crystal  space group  case  functional  remark  result  measured
Fe<sub>5</sub>CoNi<sub>2</sub> (010) surface  Cmm2  film thickness 7.7 Å  PBEsol  -  work function φ 4.9 eV  -
MgCdTe<sub>2</sub>  I-42d  -  RPBE  doubtful: it includes the strain energy of another functional's geometry  E<sub>form</sub> -0.7 eV/atom  -
InAlPSb  P3m1  -  PBEsol  doubtful: the average over energy may be far from the value at the Fermi level itself, and can even change the other way  mean density of states in a window of roughly ±0.4 eV centred on E<sub>F</sub> 0.119 states/eV per atom  -
MgCdZn<sub>2</sub>S<sub>4</sub>  Amm2  -  HSE06@PBE  -  calculated widest DOS gap near the Fermi level E<sub>F</sub> 2.988 eV; calculated E<sub>LUMO</sub> − E<sub>HOMO</sub> 2.988 eV  -
MnP2SnS6  C2  sheet, 1 layer  LDA  -  ionization potential 5.7 eV  -
SiH  P-3m1  two-dimensional structure, layer count 5  r2SCAN  -  calculated minimum direct energy gap 2.382 eV  -
MgZn<sub>3</sub>S<sub>2</sub>Se<sub>2</sub>  P3m1  Se<sub>i</sub><sup>0</sup>, supercell size: 32 atoms  LDA  -  calculated widest DOS gap near the Fermi level E<sub>F</sub> 1.213 eV; calculated E<sub>LUMO</sub> − E<sub>HOMO</sub> 1.213 eV  -
alpha-quartz BeF2  P3121  -  PBE  -  cell volume per atom 12 Å³/atom  volume 11.21 Å³/atom (100 K, diffraction)
Sb2SSeTe  R3m  sheet, 2 layers  PBE+D3(BJ)  doubtful  electron affinity (EA) 4.0 eV  -
alpha-SnO  P4/nmm  two-dimensional structure, layer count 3  r2SCAN+D3(BJ)  -  electron affinity (EA) 3.8 eV  SnO (P4/nmm): electron affinity 3.8 eV (printed film about 4 nm thick, UPS)
CaNiPI  R3m  two-dimensional structure, 1 monolayer  PBE+D3(BJ)  -  E<sub>form</sub> -0.8 eV/atom  -
alpha-ThSi2-type LaSi<sub>2</sub> (100) surface  -  film thickness 6.4 Å  PBE  doubtful: it includes the strain energy of another functional's geometry  surface formation energy 1.0 J/m²  -
HfTiN  Cmmm  (010) surface, 3.7 Å film  rev-vdW-DF2  -  mean density of states in a window of roughly ±0.2 eV centred on E<sub>F</sub> 0.980 states/eV per atom  -
Hf<sub>4</sub>CN<sub>3</sub>  Pm-3m  Ge<sub>C</sub>, 1 of 4 replaced  PET-MAD-S 1.6 (machine-learned potential)  -  substitutional energy 4.0 eV  -
W3MoGeSi7  Pm  -  r2SCAN  -  mean density of states in a window of roughly ±0.4 eV centred on E<sub>F</sub> 0.107 states/eV per atom  -
Mo₃ReS₄Te₄  #6  neutral S self-interstitial, vs. pure elements, 24 atoms/cell  PET-OMAD-S (machine-learned potential)  doubtful: it includes the strain energy of another functional's geometry  defect formation energy 2.3 eV  -